DFT results

| Formula | Symmetry | Case | Theory | Result | experiment |
|---|---|---|---|---|---|
| hexagonal MoHf₃N₄ | No. 187 | - | SevenNet-0 (machine-learned potential) | V/N 11 Å³ per atom | - |
| HgAl2S4 | I-4 | - | HSE06@PBE | theoretical bandgap energy 3.3 eV | - |
| trigonal WZrSi | No. 156 | - | LDA (VWN) | theoretical bandgap energy 0.0 eV | - |
| CaF2 | Fm-3m | at 16 GPa | GW (G₀W₀@PBE) | theoretical minimum direct band gap 11.79 eV | CaF2 (Fm-3m) at ambient pressure: smallest direct gap 12.1 eV (far-UV reflectance) |